When silicon incorporated on the titanium sublattice (SiTi) in tetragonal Ti2Rh [I4/mmm] (substitution level 1/18) is calculated with r²SCAN, the ΔE_sub is -0.42 eV. We ran HSE06 on the (010) surface of IrSiTe [P21/c] (9.4 Å film) and found that its CBM depth below vacuum is 4.72 eV. We ran BLYP on the neutral palladium vacancy (VPd) in orthorhombic Cs2PdH2 [Pnnm] (30-atom supercell, referenced to the pure elements) (remark: doubtful: it includes the strain energy of another functional's geometry) and found that its E_f is 1.14 eV. When Hf substituting for Nb in Ba3SrNb2O9 [P-3m1] (1 in 4) is calculated with HSE06, the theoretical widest band gap in the vicinity of the Fermi level is 3.507 eV, the theoretical energy of the lowest unoccupied state relative to the highest occupied state is 0.000 eV, the total spin moment per cell is 1 μ_B and the maximum spin magnetic moment on a single atom is 0.301 μ_B. We ran PBEsol+DMFT on lead incorporated on the niobium sublattice (PbNb) (5-fold site) in tetragonal BaNb4O6 [P4/mmm] (with 25% lead) and found that its largest long-lived d-shell local moment in the paramagnetic state is 0.073 μ_B and its highest instantaneous on-site magnetic moment of the d electrons is 1.563 μ_B. We ran SCAN+rVV10 on the orthorhombic NiAuSn2 (100) surface [Pmmn] (7.7 Å slab) and found that its workfunction is 4.54 eV. When monoclinic Ag2CdSiSeTe3 [Cm] is calculated with PET-OMat-S+D3(BJ) (machine-learned potential), the G_VRH is 11.99 GPa, the Young's modulus (Voigt–Reuss–Hill average) is 31.77 GPa, the Hill-averaged Poisson ratio is 0.325, the speed of sound (longitudinal, polycrystalline) is 2.820 km s⁻¹, the transverse sound velocity vt of the polycrystalline aggregate is 1.436 km s⁻¹ and the Debye characteristic temperature from elastic data is 155.6 K. We ran r²SCAN+SOC on the trigonal SrLaAg2Ge2 (11-20) surface [P-3m1] (4.5 Å slab) (remark: doubtful: it includes the strain energy of another functional's geometry) and found that its γ_surf is 1.00 J m-2. When Sb substituting for Se (site 2 of 2) in Sn4PtS8Se2 [Cm] (1 in 4) is calculated with r²SCAN+D3(BJ), the theoretical widest band gap in the vicinity of the Fermi level is 0.356 eV and the theoretical energy of the lowest unoccupied state relative to the highest occupied state is 0.000 eV. We ran PBEsol on the tetragonal BaCuBiAs (100) surface [P4/nmm] (10.9 Å slab) and found that its average nearest-neighbor distance ⟨dNN⟩ is 2.776 angstrom, its film thickness (nucleus to nucleus) is 9.128 angstrom and its shortest nearest-neighbor distance is 2.324 angstrom. When tetragonal YHfSb [P4/nmm] is calculated with r²SCAN, the near-Fermi-level density of states (DOS, window half-width ≈ 0.2 eV) is 0.754 states/eV per atom. When rhenium incorporated on the tungsten sublattice (ReW) in tetragonal tungsten digermanide [I4/mmm] (substitution level 1/9) is calculated with HSE06, the near-Fermi-level density of states (DOS, window half-width ≈ 0.4 eV) is 0.158 states/eV per atom. When monoclinic ordered Mg0.25Cd0.5Zn0.25S0.75Te0.25 [Pm] is calculated with LDA, the K0 is 65 GPa. We ran HSE06 on the D024 ZrPt3 (0001) surface (6.9 Å slab) and found that its workfunction is 5.07 eV. When the CsCl-type potassium fluoride (110) surface (13.5 Å slab) is calculated with LAK (remark: doubtful: it includes the strain energy of another functional's geometry), the γ_surf is 0.45 J m-2. When a neutral Pt-on-Nb antisite (8-fold site) in Nb5Pt3O [P63/mcm] (36-atom cell) is calculated with PBEsol, the near-Fermi-level density of states (DOS, window half-width ≈ 0.4 eV) is 0.654 states/eV per atom. When a freestanding sheet of monoclinic ZrMo2Se4Te2 [Cm] (2-layer slab) is calculated with r²SCAN+D3(BJ), the average nearest-neighbor distance ⟨dNN⟩ is 2.599 angstrom, the thickness between the outermost atoms is 10.43 angstrom and the average spacing between adjacent layers is 6.735 angstrom. When the monoclinic Ni4ZnO5 (100) surface [C2/m] (12.8 Å slab) is calculated with HSE06 (remark: not the ground state; doubtful), the VBM depth below vacuum is 6.17 eV. When orthorhombic Cs2Ag2HfSe4 [C222] is calculated with HSE06, the theoretical widest band gap in the vicinity of the Fermi level is 2.737 eV and the theoretical energy of the lowest unoccupied state relative to the highest occupied state is 2.737 eV. When tetragonal Sc3CoAu2 [P4/mmm] is calculated with r²SCAN, the near-Fermi-level density of states (DOS, window half-width ≈ 0.4 eV) is 0.593 states/eV per atom, the spin polarisation of the electronic states near the Fermi level is 7.19 % and the maximum spin magnetic moment on a single atom is 1.418 μ_B. We ran r²SCAN on Cu3Au-type Pd3Sn and found that its unit-cell parameter a is 4.002 angstrom. In experiments on it, a = 3.975 Å. When the neutral aluminum vacancy (VAl) in cubic IrCuAl2 [Fm-3m] (32-atom supercell, referenced to the pure elements) is calculated with PBEsol (remark: doubtful), the E_f is 1.81 eV. When the hexagonal Ca5Pb3 (10-11) surface [P63/mcm] (13.0 Å slab) is calculated with HSE06, the theoretical E_gap is 0.00 eV. We ran r²SCAN on Ti substituting for Nb in NbV2 [Fd-3m] (1 in 8) and found that its near-Fermi-level density of states (DOS, window half-width ≈ 0.4 eV) is 1.371 states/eV per atom. When tetragonal ordered AcOBr0.5Cl0.5 [P4mm] is calculated with PBEsol, the volume is 21.7 Å3/atom. When hexagonal SrZn2 [P6/mmm] is calculated with r²SCAN+SOC, the near-Fermi-level density of states (DOS, window half-width ≈ 0.2 eV) is 0.683 states/eV per atom and the average band velocity magnitude at EF is 6.234 10⁵ m/s. We ran PBEsol on orthorhombic ordered AgCd2In0.5Ga0.5Se4 [Amm2] and found that its ΔHf is -0.47 eV atom⁻¹. We ran HSEsol on the neutral calcium self-interstitial (Ca_i) in tetragonal ordered CaPt2Ga1.5Al0.5 [P-4m2] (30 atoms per supercell) and found that its near-Fermi-level density of states (DOS, window half-width ≈ 0.4 eV) is 0.317 states/eV per atom. We ran PBEsol on silicon incorporated on the bismuth sublattice (SiBi) in monoclinic Ba2SrNBi [P2/m] (substitution level 1/6) (remark: doubtful) and found that its total spin moment per cell is 0.242 μ_B and its maximum spin magnetic moment on a single atom is 0.111 μ_B. We ran HSE06 on the monoclinic HfGeN2O (010) surface [Cc] (12.3 Å slab) and found that its theoretical minimum direct band gap is 2.982 eV. We ran HSE06 on rhombohedral Ca2Pd3Ga [R-3m] and found that its near-Fermi-level density of states (DOS, window half-width ≈ 0.4 eV) is 0.324 states/eV per atom. We ran B1WC on monoclinic ordered W0.25Mo0.75Se1.75Te0.25 [Pm] and found that its theoretical widest band gap in the vicinity of the Fermi level is 1.580 eV and its theoretical energy of the lowest unoccupied state relative to the highest occupied state is 1.580 eV.